| compound | symmetry | case | method | V/N [Å³/atom] | expt. |
|---|---|---|---|---|---|
| Al₃PAs₂ | #44 | at 6 GPa | PBE | 21 | - |
| LiAgH₂ | #31 | - | PBE | 11 | - |
| alpha-CsSO2F | Pnma | -1% biaxial strain in the (001) plane | PET-OMat-S (machine-learned potential) | 24 | - |
| hexagonal close-packed zinc metal | - | at 10 GPa | r²SCAN | 13 | Zn (P63/mmc) at ambient pressure: volume 15.21 Å³/atom (diffraction) |
| Cs₂NaFeF₆ | #225 | - | PBEsol | 16 | volume 16.68 Å³/atom (diffraction) |
| Ti | Im-3m | - | PBE | 17 | volume 17.68 Å³/atom (298 K, diffraction) |
| Ni₂GeSi | #26 | +2% biaxial strain in the (010) plane | MACE-MPA-0 (machine-learned potential) | 13 | - |
| Al₄TeSe₂S | #156 | - | SevenNet-l3i5+D3(BJ) (machine-learned potential) | 26 | - |
| Ta₃W₂C₃Si₂ | #160 | - | PBEsol | 13 | - |
| pyrite-type palladium diarsenide | - | - | PBEsol | 18 | volume 17.81 Å³/atom (diffraction) |
| gahnite (zinc aluminate) | - | - | r²SCAN | 9 | volume 9.44 Å³/atom (diffraction) |
| zirconium(IV) telluride | #205 | - | PBEsol | 29 | - |
| LiSc2Ga2 | P4/mbm | +1.2% biaxial strain in the (100) plane | PET-OMat-S (machine-learned potential) | 20 | - |
| lanthanum silver oxysulfide | #156 | -0.8% biaxial strain in the (0001) plane | PET-OMat-S (machine-learned potential) | 22 | unstrained LaAgOS (P4/nmm): volume 18.53 Å³/atom (diffraction) |
| TiTaGe₂Si₂ | #22 | - | TPSS | 15 | - |
| RuWO₅ | #38 | -1.5% biaxial strain in the (100) plane | PBEsol | 12 | - |
| MoIrSi | #216 | - | PBEsol | 16 | - |
| elemental selenium | #221 | - | PBEsol | 22 | Se (P21/c): volume 30.13 Å³/atom (diffraction) |
| Ti₂TaVS₈ | #35 | +0.5% biaxial strain in the (100) plane | MACE-MPA-0 (machine-learned potential) | 20 | - |
| MnP-type platinum monosilicide | - | - | r²SCAN | 15 | volume 14.95 Å³/atom (diffraction) |
| HfZrO4 | Pmmn | - | r²SCAN | 11 | - |
| SnSiGe2 | Pmm2 | at 2 GPa | PBE | 25 | - |
| Ti₄GeC₃ | #215 | - | PBE | 15 | - |
| GeSi3O8 | Cmmm | +1% biaxial strain in the (001) plane | PBEsol | 8 | - |
| LiBiTe2 | R3m | - | PBE | 39 | - |
| KMnS₂ | #15 | -0.8% uniaxial strain along [100] | PBE | 25 | - |
| ZrTa2 | Fmmm | - | PET-OMAD-S (machine-learned potential) | 19 | - |
| MgLa₆Al | #123 | +3% uniaxial strain along [001] | r2SCAN+D3(BJ)-ATM | 32 | - |
| InBSb₂ | #156 | at 6 GPa | r2SCAN+SOC | 22 | - |
| CoPtNi2Si4 | Pm | +1.6% uniaxial strain along [100] | PBEsol | 13 | - |
| rock salt lead sulphide | - | - | r²SCAN | 27 | volume 25.86 Å³/atom (120 K, diffraction) |
| GeSiO₄ | #65 | - | r²SCAN | 9 | - |